formula, symmetry, case, theory, remark, conduction band minimum below the vacuum level [eV], experiment
Bi₂Sb₄Te₉, Cm, "atomically thin sheet, 1-layer", LDA, -, 4.39, -
ordered W₀.₅Mo₀.₅Te₂, C2/m, "atomically thin sheet, 2-layer", PBE+D3(BJ), -, 3.73, -
Na₂PtH₆, Fm3̄m, "(111)-oriented surface, 12.5 Å thick layer", LDA, -, 2.41, -
GeCrTe₃, R3̄, "atomically thin sheet, 2-layer", WC, -, 4.52, -
Mo2S3Se, Pm, "sheet, 2 layers", HSE06@PBE, doubtful, 3.78, -
ilmenite-type magnesium metastannate, R3̄, "(0001)-oriented surface, 19.0 Å thick layer", BLYP+D3(BJ), -, 3.13, -
HfO2, Pca21, "(100) surface, 7.8 Å film", PBE, -, 2.94, HfO2 (phase not stated): electron affinity = 2.7 eV
NaCl-type calcium selenide, -, "(001)-oriented surface, 8.8 Å thick layer", HSE06@PBE, -, 1.99, CaSe (Fm-3m): electron affinity = 2.32 eV (temperature dependence of conductivity and thermionic emission)
Zn₃SeTe₂, P3m1, "(112̄0)-oriented surface, 8.5 Å thick layer", PBE, -, 3.68, -
cesium peroxide, Immm, "(010)-oriented surface, 6.4 Å thick layer", HSE06@PBE, -, 1.00, -
Si₂CGe, Pmn2₁, "(100)-oriented surface, 6.9 Å thick layer", PBE, -, 4.44, -
MgBeO2, P3m1, "(11-20) surface, 10.5 Å film", PBE, -, 1.77, -
magnesium metagermanate ilmenite, -, "(0001)-oriented surface, 13.8 Å thick layer", LDA, -, 2.21, -
SrZnPF, -, "(100) film, about 8 Å thick", HSE06@PBE, -, 2.38, -
NaOH, -, sheet, PBE, -, 1.52, -
cesium tin(IV) chloride, Fm3̄m, "(111)-oriented surface, 5.8 Å thick layer", revPBE, -, 3.67, -